Calculated properties

r2SCAN predicts that a (101)-cut slab of Ti<sub>3</sub>Ir<sub>2</sub>Pt (t<sub>film</sub> ≈ 11 Å, surface ∥ parent {301}_tet, Co replacing the outermost Ir) (remark: doubtful) has a net magnetization of 0.05 μB/atom.

PBEsol gives PdNi<sub>6</sub> (11-20) [R-3m] (film thickness 6.3 Å) a net magnetization of 0.66 μB/atom.

WC predicts that CoPt<sub>5</sub> (10-10) [P-62m] (film thickness 4.1 Å) has a net magnetization of 0.69 μB/atom.

HISS predicts that Rb<sub>2</sub>NiCl<sub>5</sub> (100) [I4mm] (film thickness 17.6 Å) has a net magnetization of 0.12 μB/atom.

MS-PBEl predicts that Hf<sub>2</sub>VS<sub>4</sub>Te<sub>2</sub> [C2/m] (remark: doubtful: the run may have ended in a false, metastable or unconverged electronic or spin state) has a net magnetization of 0.00 μB/atom.

PBEsol gives Fr<sub>2</sub>NaFeCl<sub>6</sub> (110) [Fm-3m] (film thickness 7.3 Å) a net magnetization of 0.50 μB/atom.

rev-vdW-DF2 predicts that OsHCl<sub>6</sub> [C2/m] has a net magnetization of 0.36 μB/atom.

HSE06 predicts that the (001) surface of Mn5Ga6 [Immm] (11.8 Å film) has a net magnetization of 1.75 μB/atom.

PBEsol gives PtNiCu<sub>2</sub> [P4mm] (remark: doubtful) a net magnetization of 0.09 μB/atom.

r2SCAN gives FeCoGe4 [Cmmm, no. 65] a net magnetization of 0.17 μB/atom.

LDA gives TiMoAl<sub>4</sub> [Imma] a net magnetization of 0.00 μB/atom.

r2SCAN+D3(BJ)-ATM predicts that HfMoO<sub>4</sub> (110) [I4<sub>1</sub>/amd] (film thickness 7.0 Å) has a net magnetization of 0.33 μB/atom.

HSE06 gives Fe<sub>2</sub>Pt<sub>2</sub>Pd<sub>5</sub> (010) [C2/m] (film thickness 7.6 Å) (remark: doubtful: the cells may be in different spin or electronic states, so their differences needn't come from the stated change) a net magnetization of 1.04 μB/atom.

r2SCAN gives CaCoF<sub>4</sub> (101) [I4<sub>1</sub>/a] (film thickness 9.4 Å) a net magnetization of 0.50 μB/atom.

rev-vdW-DF2 predicts that RuCo<sub>2</sub>Ag (11-20) [P3m1] (film thickness 7.9 Å) has a net magnetization of 0.93 μB/atom.

LDA gives a (110)-cut slab of GdAl (~8 Å thick, outermost Al replaced by Ga) a net magnetization of 3.62 μB/atom.

r2SCAN gives FeCo<sub>7</sub> (11-20) [P-6m2] (film thickness 3.7 Å) a net magnetization of 2.07 μB/atom.

M06-SX gives Cu<sub>4</sub>Ni<sub>2</sub>SiGeO<sub>10</sub> [Cm] a net magnetization of 0.44 μB/atom.

PBEsol gives scheelite erbium orthovanadate (001) (film thickness 11.0 Å) a net magnetization of 0.50 μB/atom.

r2SCAN predicts that a (100)-cut slab of CdCoOS (slab thickness of about 11 Å, surface indexed in the ordered cell) has a net magnetization of 0.59 μB/atom.

PBEsol gives the (010) surface of AgSnCrSe3 [Cmcm] (14.4 Å film) a net magnetization of 0.50 μB/atom.

r2SCAN+D3(BJ) gives UO<sub>2</sub>Br [Cmcm] a net magnetization of 0.25 μB/atom.

PBEsol gives rock salt plutonium monoantimonide a net magnetization of 2.51 μB/atom. In experiments on PuSb (Fm-3m), the net moment is 0.335 μB/atom (by magnetisation measurements).

PBEsol gives the (010) surface plane of double perovskite La2NiRuO6 (5.6 Å slab) a net magnetization of 0.19 μB/atom.